CuPt-ordered InGaSb2 in R3m, +1% uniaxial strain along [0001] by PBE+D3(BJ) => mean atomic volume 32.4 A^3/atom
GaVO4 in P-421m by SevenNet-0 (machine-learned potential) => mean atomic volume 10.5 A^3/atom
FePdPt2 in I4/mmm by GGA-PBEsol => mean atomic volume 14.2 A^3/atom
ordered Si0.125Ge0.875 in Pmm2, -1% biaxial strain in the (100) plane by GFN1-xTB (tight binding) => mean atomic volume 23.8 A^3/atom
CaZrSb2 in R-3m by MACE-MPA-0 (machine-learned potential) => mean atomic volume 28.3 A^3/atom
MgCuP in Pnma by GGA-PBE => mean atomic volume 15.0 A^3/atom
MgZnAl4Se8 in F-43m by GGA-PBE => mean atomic volume 22.3 A^3/atom
elpasolite Cs2LiLaI6 by GGA-PBE => mean atomic volume 46.8 A^3/atom
ZrPtSe4 in P2/c, -0.5% biaxial strain in the (100) plane by PBE+D3(BJ) => mean atomic volume 22.4 A^3/atom
ordered Ta0.5Nb0.5N in Imm2 by SevenNet-l3i5 (machine-learned potential) => mean atomic volume 11.0 A^3/atom
LuYSc2O6 in P4/mmm by GGA-PBEsol => mean atomic volume 12.4 A^3/atom
NiFe in P4/nmm, started as Cmme by GGA-PBE => mean atomic volume 11.3 A^3/atom; vs experiment: NiFe (P4/mmm): volume = 11.49 Å³/atom (diffraction)
CdGa4As4S in R3m by r²SCAN => mean atomic volume 23.2 A^3/atom
GaVO2Se2 in P-6m2 by PBE+D3(BJ) => mean atomic volume 15.0 A^3/atom
Mn3NiO in P4/mmm by GGA-PBE (remark: doubtful) => mean atomic volume 12.3 A^3/atom
Bi5AsSe3Te3 in P3m1 by SevenNet-0+D3(BJ) (machine-learned potential) => mean atomic volume 30.1 A^3/atom
K2S in P63/mmc by MACE-MPA-0 (machine-learned potential) => mean atomic volume 29.7 A^3/atom; vs experiment: K2S (Fm-3m): volume = 33.65 Å³/atom (diffraction)
TiVO4 in Cm by GGA-PBE => mean atomic volume 11.9 A^3/atom
rock-salt ZnO in Fm-3m, +0.8% biaxial strain in the (001) plane by rigid-ion Morse (force field) => mean atomic volume 9.1 A^3/atom; vs experiment: unstrained ZnO (P63mc): volume = 11.80 Å³/atom (diffraction)
Sc2ZnO4 in R3m by rigid-ion Morse (force field) => mean atomic volume 12.4 A^3/atom
W3MoSi8 in C2/m by GGA-PBE => mean atomic volume 13.6 A^3/atom
Mn2CuAuIn8 in P422, +2% uniaxial strain along [110] by PET-OMat-S (machine-learned potential) => mean atomic volume 20.9 A^3/atom
Sr2TiCoO6 in P4/mmm, +4.5% uniaxial strain along [001] by GGA-PBEsol => mean atomic volume 11.4 A^3/atom
Ti3TaSi8 in Cm, +2.4% uniaxial strain along [010] by SevenNet-l3i5 (machine-learned potential) => mean atomic volume 14.7 A^3/atom
Zr2NbN3 in P-3m1, +2.4% biaxial strain in the (11-20) plane by GGA-PBE => mean atomic volume 12.0 A^3/atom
InGa2AlP4 in P-4m2 by MACE-MPA-0 (machine-learned potential) => mean atomic volume 22.2 A^3/atom
La2PtAuAl6 in Cm, at 4 GPa by GGA-PBE => mean atomic volume 20.0 A^3/atom
YbReMnSb2 in P3m1, +1.5% uniaxial strain along [0001] by GGA-PBE => mean atomic volume 23.1 A^3/atom
MgLaYO4 in I4mm, at 6 GPa by MS2 => mean atomic volume 12.2 A^3/atom
Cd3Se2Te in P63mc by PET-OMat-S (machine-learned potential) => mean atomic volume 32.0 A^3/atom
InTaSe4 in P-6m2 by r2SCAN+D3(BJ) => mean atomic volume 23.7 A^3/atom
Co3PdSi4 in R3, +1% uniaxial strain along [0001] by SevenNet-l3i5 (machine-learned potential) => mean atomic volume 11.8 A^3/atom